DFT results

## trigonal In2AlAs3 (P-3m1)
DFT-LDA results
remark: without LO-TO splitting
highest-frequency Γ mode without LO–TO splitting: 228 cm-1

## TaP (I41md)
BLYP results
remark: without LO-TO splitting
highest-frequency Γ mode without LO–TO splitting: 390 cm-1
experiment: highest zone-centre phonon 410.9 cm⁻¹ (non-centrosymmetric body-centred tetragonal (NbAs type), single crystal, 300 K, polarized micro-Raman)

## marcasite-type RuP2
DFT (PBEsol) results
remark: without LO-TO splitting
highest-frequency Γ mode without LO–TO splitting: 509 cm-1

## villiaumite (NaF)
DFT (PBEsol) results
remark: without LO-TO splitting
highest-frequency Γ mode without LO–TO splitting: 243 cm-1
experiment: highest zone-centre phonon 250.5 cm⁻¹

## rhombohedral MoVC2 (R3m)
PET-MAD-S 1.6 (machine-learned potential) results
remark: without LO-TO splitting
highest-frequency Γ mode without LO–TO splitting: 602 cm-1

## hexagonal VTaC2 (P-6m2)
PET-OMat-S (machine-learned potential) results
remark: without LO-TO splitting
highest-frequency Γ mode without LO–TO splitting: 723 cm-1

## delafossite CuAlO2 (R-3m)
DFT (PBEsol) results
remark: without LO-TO splitting
highest-frequency Γ mode without LO–TO splitting: 757 cm-1
experiment: highest zone-centre phonon 773 cm⁻¹ (delafossite 3R, powder, 300 K, Raman spectroscopy)

## hcp Y (P6_3/mmc), +0.5% biaxial strain in the (0001) plane
DFT (PBEsol) results
remark: without LO-TO splitting
highest-frequency Γ mode without LO–TO splitting: 156 cm-1

## half-Heusler NbCoSb (F-43m)
PET-OMAD-S (machine-learned potential) results
remark: without LO-TO splitting
highest-frequency Γ mode without LO–TO splitting: 223 cm-1

## fluorite-type CoSi2, at 5 GPa
r2SCAN meta-GGA results
remark: without LO-TO splitting
highest-frequency Γ mode without LO–TO splitting: 364 cm-1

## cubic Cs2NaYCl6 (Fm-3m)
DFT (PBEsol) results
remark: without LO-TO splitting
highest-frequency Γ mode without LO–TO splitting: 285 cm-1
experiment: highest zone-centre phonon 285 cm⁻¹ (Raman spectroscopy)

## B2 TiRu
r2SCAN meta-GGA results
remark: without LO-TO splitting
highest-frequency Γ mode without LO–TO splitting: 228 cm-1

## rhombohedral CaCP2 (R-3m)
SevenNet-l3i5 (machine-learned potential) results
remark: doubtful: it relaxed to a cell whose proportions differ from the given one's by over 8%; without LO-TO splitting
highest-frequency Γ mode without LO–TO splitting: 1423 cm-1

## beta-Sn (I4_1/amd), +4.5% biaxial strain in the (001) plane
DFT (PBE) results
remark: without LO-TO splitting
highest-frequency Γ mode without LO–TO splitting: 87 cm-1
experiment: unstrained Sn (β-Sn, I41/amd): highest zone-centre phonon 132.5 cm⁻¹ (Γ5 mode, neutron scattering)

## CsCl-type LuAu, +3% biaxial strain in the (001) plane
r2SCAN meta-GGA results
remark: without LO-TO splitting
highest-frequency Γ mode without LO–TO splitting: 80 cm-1

## CsCl-type RbCl, on the lattice of CsCl
DFT (PBEsol) results
remark: without LO-TO splitting
highest-frequency Γ mode without LO–TO splitting: 55 cm-1
experiment: RbCl (Fm-3m): highest zone-centre phonon 118 cm⁻¹ (film, far-infrared transmission)

## sulvanite Cu3NbTe4 (P-43m)
DFT (PBEsol) results
remark: without LO-TO splitting
highest-frequency Γ mode without LO–TO splitting: 261 cm-1

## hexagonal close-packed Zr, at 4.5 GPa
DFT (PBE) results
remark: without LO-TO splitting
highest-frequency Γ mode without LO–TO splitting: 172 cm-1

## rocksalt ScS (Fm-3m), at 2.5 GPa
DFT (PBEsol) results
remark: without LO-TO splitting
highest-frequency Γ mode without LO–TO splitting: 340 cm-1

## nitratine (NaNO3) (R-3c)
DFT (PBEsol) results
remark: without LO-TO splitting
highest-frequency Γ mode without LO–TO splitting: 1412 cm-1
experiment: NaNO3 (R-3c): highest zone-centre phonon 1384 cm⁻¹ (powder, film, micro-Raman)

## tetragonal CsBr2F (P4/mmm)
DFT (PBEsol) results
remark: without LO-TO splitting
highest-frequency Γ mode without LO–TO splitting: 275 cm-1

## halite (NaCl), +0.75% biaxial strain in the (001) plane
DFT-LDA results
remark: without LO-TO splitting
highest-frequency Γ mode without LO–TO splitting: 200 cm-1
experiment: NaCl (Fm-3m): highest zone-centre phonon 164 cm⁻¹ (film, far-infrared transmission)

## TlBiSe2 (R-3m)
DFT (PBEsol) results
remark: without LO-TO splitting
highest-frequency Γ mode without LO–TO splitting: 144 cm-1

## tetragonal B2NAs (P-4m2)
DFT (PBEsol) results
remark: without LO-TO splitting
highest-frequency Γ mode without LO–TO splitting: 837 cm-1

## Ga3NP2 (Imm2)
DFT (PBEsol) results
remark: without LO-TO splitting
highest-frequency Γ mode without LO–TO splitting: 578 cm-1

## trigonal BaMg2Sb2 (P-3m1)
PET-OMAD-S (machine-learned potential) results
remark: without LO-TO splitting
highest-frequency Γ mode without LO–TO splitting: 230 cm-1

## HfRhCoAl (P4mm)
MACE-MPA-0 (machine-learned potential) results
remark: without LO-TO splitting
highest-frequency Γ mode without LO–TO splitting: 300 cm-1

## Heusler ScPd2Al (Fm-3m), on the lattice of ScPd2Ga
DFT-LDA results
remark: without LO-TO splitting
highest-frequency Γ mode without LO–TO splitting: 281 cm-1

## AuCu3-type LuPd3
DFT (PBEsol) results
remark: without LO-TO splitting
highest-frequency Γ mode without LO–TO splitting: 183 cm-1

## rhombohedral NaAs3 (R-3m)
DFT-LDA results
remark: without LO-TO splitting
highest-frequency Γ mode without LO–TO splitting: 340 cm-1

## CsCl-type IrAl, -0.5% biaxial strain in the (001) plane
r2SCAN meta-GGA results
remark: without LO-TO splitting
highest-frequency Γ mode without LO–TO splitting: 299 cm-1

## fluorite-type NbH2 (Fm-3m)
DFT (PBEsol) results
remark: without LO-TO splitting
highest-frequency Γ mode without LO–TO splitting: 1299 cm-1